| compound | symmetry | functional | result | experiment |
|---|---|---|---|---|
| hexagonal lanthanum oxysulfide | - | r2SCAN | lattice constant a 4.059 Å; lattice constant c 6.963 Å | a = 4.052 Å (powder XRD) |
| cubic Laves phase ZrFe<sub>2</sub> | - | LAK | lattice constant a 7.289 Å | a = 7.064 Å (C15) |
| hexagonal Mn5Si3 | P63/mcm | PBEsol | lattice constant a 6.681 Å; lattice constant c 4.567 Å | a = 6.91, c = 4.81 Å (D8_8) |
| Pd2ZrGa | Fm-3m | r2SCANh | lattice constant a 6.399 Å | a = 6.375 Å (polycrystal, powder XRD) |